Simulation summary

Compound; Space group; System; Method; Remark; Result; expt.
Ag3In2Sn; P4/mmm; +2.25% uniaxial strain along [100], other dimensions held; DFT (LDA); -; stress along the uniaxial loading direction (positive for tension) 2.068 GPa; -
NaCl-type SrO; -; under 5 GPa pressure; PBE+D3; "doubtful; without LO-TO splitting"; highest Γ-point phonon frequency 233 1/cm; SrO (Fm-3m) at ambient pressure: highest zone-centre phonon = 227 cm⁻¹ (infrared dielectric response)
ordered In0.5Ga0.5P0.5As0.5; Cm, No. 8; -1.5% (001) biaxial strain; DFT-PBE; -; "strain energy 4.073 meV/atom; average in-plane normal stress (+ tensile, − compressive) -1.711 GPa"; -
Sn2SSe; Pmn21; +2% biaxial strain in the (010) plane, other dimensions held; optB88-vdW; -; calculated VBM–CBM gap 0.89 eV; -
Al2CS; R3m, No. 160; -; PBE+D3; -; calculated VBM–CBM gap 0.92 eV; -
ZrTi2N3; C2/c, No. 15; -; DFT (LDA); doubtful: it includes the strain energy of another functional's geometry; configurational energy (Immm ordering taken as zero) 0.035 meV/atom; -
Mo2S2SeTe; P3m1; +3% biaxial strain in the (0001) plane, other dimensions held; GW (G₀W₀@LDA); doubtful; calculated VBM–CBM gap 0.60 eV; -
MnFe2PdNi8; Pmmm; -; DFT-r2SCAN; -; "near-Fermi-level density of states (DOS, window half-width ≈ 0.4 eV) 0.528 states/eV per atom; spin polarisation of the electronic states near the Fermi level -45.26 %; maximum spin magnetic moment on a single atom 3.565 μ_B"; -